Experiment gives Li5NBr2 (Immm) a = 6.024, b = 11.796, c = 3.907 Å (powder X-ray diffraction, on the paper's own axes). Calculations on orthorhombic Li5NBr2 (#71) with GGA-PBEsol yield a lattice constant a of 3.871 Å, a lattice constant b of 5.978 Å, a lattice constant c of 11.64 Å, a density of 2.572 g/cm³ and a mean distance to the nearest neighbour of 2.096 Å.
With r²SCAN, we obtain for tetragonal TaCuAl (#107) a lattice constant a of 2.872 Å, a lattice constant c of 10.62 Å, a density of 10.29 g/cm³ and a mean distance to the nearest neighbour of 2.593 Å.
Measurements on H4NF (solid, P63mc) find a density of 1.009 g/cm³ (298 K). With HSE06, we obtain for cubic H4NF (#215) a lattice constant a of 3.289 Å, a density of 1.728 g/cm³, a mean distance to the nearest neighbour of 1.164 Å, a shortest distance from N to its first shell of neighbours of 1.034 Å and a longest distance from N to its first shell of neighbours of 1.034 Å.
Calculations on rhombohedral ordered CdSe0.6Te0.4 (#160) (+1.5% [0001] uniaxial strain) with HSE06 yield a lattice constant a of 4.443 Å, a lattice constant c of 55.52 Å, a density of 5.532 g/cm³, a mean distance to the nearest neighbour of 2.703 Å, a shortest distance from Se to its first shell of neighbours of 2.668 Å and a longest distance from Se to its first shell of neighbours of 2.704 Å.
Calculations on tetragonal TaVSn2 (#107) (pressurized to 2 GPa) with r²SCAN yield a lattice constant a of 3.303 Å, a lattice constant c of 14.96 Å, a density of 9.549 g/cm³, a mean distance to the nearest neighbour of 2.756 Å, a shortest distance from Sn to its first shell of neighbours of 2.833 Å and a longest distance from Sn to its first shell of neighbours of 3.303 Å.
Calculations on tetragonal Cu3AgCl4 (#121) with HSE06 yield a lattice constant a of 5.611 Å, a lattice constant c of 11.11 Å, a density of 4.181 g/cm³, a mean distance to the nearest neighbour of 2.393 Å, a shortest distance from Cu to its first shell of neighbours of 2.360 Å and a longest distance from Cu to its first shell of neighbours of 2.371 Å.
With r²SCAN, we obtain for tetragonal Rb2PdF5 (#123) (pressurized to 7.5 GPa) a lattice constant a of 5.515 Å, a lattice constant c of 4.133 Å, a density of 4.919 g/cm³, a mean distance to the nearest neighbour of 2.163 Å, a shortest distance from Rb to its first shell of neighbours of 2.757 Å and a longest distance from Rb to its first shell of neighbours of 2.841 Å.
With r²SCAN, we obtain for trigonal BaCd2N2 (#164) a lattice constant a of 3.884 Å, a lattice constant c of 6.847 Å, a density of 7.241 g/cm³, a mean distance to the nearest neighbour of 2.457 Å and a mean distance from Ba to its 6 nearest neighbours of 2.877 Å.
When Pd4Si (amorphous) is measured, the density is 10.25 g/cm³. Calculations on Pd4Si (Cmmm) with r²SCAN yield a lattice constant a of 3.983 Å, a lattice constant b of 9.826 Å, a lattice constant c of 3.872 Å, a density of 9.944 g/cm³ and a mean distance to the nearest neighbour of 2.418 Å.
With r²SCAN, we obtain for AlBiS2 (C2/c) a lattice constant a of 16.51 Å, a lattice constant b of 3.518 Å, a lattice constant c of 6.122 Å, a density of 5.651 g/cm³, a mean distance to the nearest neighbour of 2.499 Å and a β of the conventional cell of 97.38 °.
With r²SCAN, we obtain for tetragonal Al2TeSe4 (#87) (+1% biaxial strain parallel to (001)) a lattice constant a of 7.765 Å, a lattice constant c of 6.347 Å, a density of 4.317 g/cm³, a mean distance to the nearest neighbour of 2.473 Å, a shortest distance from Te to its first shell of neighbours of 2.843 Å and a longest distance from Te to its first shell of neighbours of 2.843 Å.
With r²SCAN, we obtain for tetragonal CaAl2Te4 (#97) a lattice constant a of 8.185 Å, a lattice constant c of 6.703 Å, a density of 4.470 g/cm³ and a mean distance to the nearest neighbour of 2.748 Å.
Calculations on LaZnSi (P-6m2) (+2% biaxial strain in the (0001) plane) with r²SCAN yield a lattice constant a of 4.294 Å, a lattice constant c of 4.367 Å, a density of 5.535 g/cm³, a mean distance to the nearest neighbour of 2.754 Å, a shortest distance from La to its first shell of neighbours of 3.303 Å and a longest distance from La to its first shell of neighbours of 3.303 Å.
With r²SCAN, we obtain for tetragonal ordered AlP0.8As0.2 (#82) (pressurized to 2 GPa) a lattice constant a of 8.652 Å, a lattice constant c of 5.472 Å, a density of 2.706 g/cm³, a mean distance to the nearest neighbour of 2.361 Å, a shortest distance from As to its first shell of neighbours of 2.426 Å and a longest distance from As to its first shell of neighbours of 2.426 Å.
Calculations on orthorhombic ordered CdSe0.5Te0.5 (#25) with r²SCAN yield a lattice constant a of 4.501 Å, a lattice constant b of 4.501 Å, a lattice constant c of 18.92 Å, a density of 5.609 g/cm³ and a mean distance to the nearest neighbour of 2.726 Å.
Calculations on Co4AlIn2Ge (Pmmm) (+4.5% biaxial strain in the (001) plane) with r²SCAN yield a lattice constant a of 3.137 Å, a lattice constant b of 4.414 Å, a lattice constant c of 8.184 Å, a density of 8.281 g/cm³, a mean distance to the nearest neighbour of 2.545 Å and a shortest distance from Co to its first shell of neighbours of 2.469 Å.
Measurements on Fe (α bcc, Im-3m) find a density of 7.9 g/cm³. Calculations on A15 Fe with r²SCAN yield a lattice constant a of 4.578 Å, a density of 7.733 g/cm³ and a mean distance to the nearest neighbour of 2.356 Å.
Calculations on Fe2CoGe (P4/mmm) with r²SCAN yield a lattice constant a of 3.610 Å, a lattice constant c of 3.756 Å, a density of 8.252 g/cm³, a mean distance to the nearest neighbour of 2.553 Å, a shortest distance from Fe to its first shell of neighbours of 2.553 Å and a longest distance from Fe to its first shell of neighbours of 2.605 Å.
With r²SCAN, we obtain for monoclinic LaAgInGa2 (#5) a lattice constant a of 6.203 Å, a lattice constant b of 11.48 Å, a lattice constant c of 4.372 Å, a density of 7.484 g/cm³, a mean distance to the nearest neighbour of 2.739 Å and a mean distance from Ag to its 5 nearest neighbours of 2.660 Å.
With HSE06, we obtain for trigonal Li2Nb2Se3S (#156) (+3% [11-20] uniaxial strain) a lattice constant a of 3.461 Å, a lattice constant c of 13.31 Å, a density of 5.539 g/cm³, a mean distance to the nearest neighbour of 2.567 Å, a shortest distance from Nb to its first shell of neighbours of 2.503 Å and a longest distance from Nb to its first shell of neighbours of 2.619 Å.
With r²SCAN, we obtain for orthorhombic GaAl2P3 (#44) (+1% [100] uniaxial strain) a lattice constant a of 3.905 Å, a lattice constant b of 11.59 Å, a lattice constant c of 5.438 Å, a density of 2.922 g/cm³, a mean distance to the nearest neighbour of 2.367 Å and a shortest distance from Al to its first shell of neighbours of 2.366 Å.
With r²SCAN, we obtain for orthorhombic W2IrNi (#25) a lattice constant a of 2.726 Å, a lattice constant b of 4.349 Å, a lattice constant c of 4.753 Å, a density of 18.23 g/cm³ and a mean distance to the nearest neighbour of 2.669 Å.
With r²SCAN, we obtain for monoclinic CaAs2 (#11) a lattice constant a of 4.433 Å, a lattice constant b of 3.759 Å, a lattice constant c of 8.440 Å, a density of 4.536 g/cm³, a mean distance to the nearest neighbour of 2.693 Å and a β of the conventional cell of 98.64 °.
Experiment gives CdSnO3 (R-3) a = 5.453, c = 14.96 Å. Experiment gives CdSnO3 (perovskite type, Pnma) a density of 7.615 g/cm³ (X-ray cell volume). With r²SCAN, we obtain for ilmenite-type CdSnO3 a lattice constant a of 5.490 Å, a lattice constant c of 15.06 Å, a density of 7.071 g/cm³, a mean distance to the nearest neighbour of 2.092 Å and a mean distance from Cd to its 6 nearest neighbours of 2.353 Å.